orthorhombic ZrTa₂C (Cmmm, no. 65), (100) face, 7.2 Å film | r2SCAN | γ_surf 2.29 J m⁻²
tetragonal PdNiCu₄ (P4/mmm, no. 123), (101) face, 10.2 Å film | HSE06 (remark: doubtful: it includes the strain energy of another functional's geometry) | γ_surf 1.64 J m⁻²
Rb2PdH4 (P42/mnm) | r2SCAN | B_0 15 GPa
HfTiSi (P4/nmm), (101) surface, 9.9 Å film | rev-vdW-DF2 | density of states within about 0.2 eV of the Fermi energy 1.223 states/eV per atom
cubic Bi₂Pd (Fm3̄m, no. 225), (110) face, 11.9 Å film | MGGAC | work function Φ 4.31 eV
Cu2O (P43212), (100) surface, 3.7 Å film | r2SCAN (remark: doubtful: a label or description may not fit the structure that was computed) | extent of the slab's atomic coordinates along the surface normal 4.550 Å
orthorhombic MgScZr₂ (Pmm2, no. 25) | r2SCAN | length of lattice vector a 3.244 Å | unit-cell edge length b 4.411 Å | c-axis length 6.543 Å | mass density 4.465 g/cm^3 | average distance from each atom to its closest neighbor 3.122 Å | min. internuclear distance 3.095 Å
hexagonal CaRh₆Ge₃Sb (P6̄m2, no. 187), Si substitutional on Ge, 1 in 9 | BEEF-vdW | density of states within about 0.4 eV of the Fermi energy 0.399 states/eV per atom
trigonal Sr₂Ni₄GeSi (P3̄m1, no. 164) | PET-OMat-S (machine-learned potential) | B_0 75 GPa
CsH₂N, (110) surface slab, about 10 Å thick (on the ordered crystal's own axes) | PBEsol | EA 1.05 eV
hexagonal Ti₂Co₃Si (P6₃/mmc, no. 194) | optB88-vdW | density of states within about 0.4 eV of the Fermi energy 1.061 states/eV per atom
hexagonal YCo₃Ga₂ (P6/mmm, no. 191), Zr substitutional on Y (6-fold site), 1 in 6 | PBEsol+DMFT | largest long-lived d-shell local moment in the paramagnetic state 0.791 Bohr magnetons | largest instantaneous d-shell moment m_inst 1.589 Bohr magnetons
Mn5Al8 (R3m), Cd substituting for Al (next to 9 Al and 3 Mn), 1 in 16 | PBEsol (remark: doubtful) | length of lattice vector a 12.64 Å | c-axis length 7.685 Å | ⟨d⟩ from the doped site to its 12 NNs 2.673 Å | relative change in volume per atom 3.740 %
AgAlO2 (Pna21), (100) surface, 8.0 Å film | HSE06 | theoretical band gap 2.21 eV; vs measured: bulk AgAlO2 (Pna21): band gap 2.83 eV
TiMo3 (Cmmm), (010) surface, 9.0 Å film | EAM (force field) | γ_surf 1.96 J m⁻²
tetragonal PdCr₂Te₄ (I4₁/amd, no. 141), neutral Te antisite on the Cr site, 28-atom cell | r2SCAN | average nearest-neighbor outward relaxation at the defect site 0.231 Å | largest displacement of a host atom 0.264 Å
cubic Mo₃Ni₂N (P4₁32, no. 213), S substitutional on N, 1 in 4 | r2SCAN+rVV10 | ΔE_sub 2.77 eV
TiTa5C3 (R3), neutral Ta vacancy (site 2 of 3), 36-atom cell | r2SCAN | average nearest-neighbor outward relaxation at the defect site 0.071 Å | largest displacement of a host atom 0.085 Å
TaIr (Pmma), Bi substituting for Ir (site 2 of 2), 1 in 12 | HSE06 (remark: doubtful: it includes the strain energy of another functional's geometry) | ΔE_sub 3.30 eV
tetragonal Cs₂GeI₄ (I4/mmm, no. 139) | PET-OMat-S+D3(BJ) (machine-learned potential) | elastic constant C44 2.92 GPa | isotropic Poisson ratio (VRH) 0.303
tetragonal YZn₂Ga₂ (I4/mmm, no. 139) | LDA | density of states within about 0.2 eV of the Fermi energy 0.242 states/eV per atom
HfTa5W6 (Immm) | PET-OMat-S (machine-learned potential) | B_0 220 GPa
monoclinic In₄Al₂P₂Sb₃As (Pm, no. 6) | PBEsol | median energy of optical excitations 3.344 eV | mixing energy relative to In₂AlPAs₂ and In₂AlPSb₂ in the Pm structure 3.328 meV/atom
trigonal YAlSi₂ (P3̄m1, no. 164), neutral missing Y atom, 32-atom cell | r2SCAN | average nearest-neighbor outward relaxation at the defect site -0.035 Å | largest displacement of a host atom 0.137 Å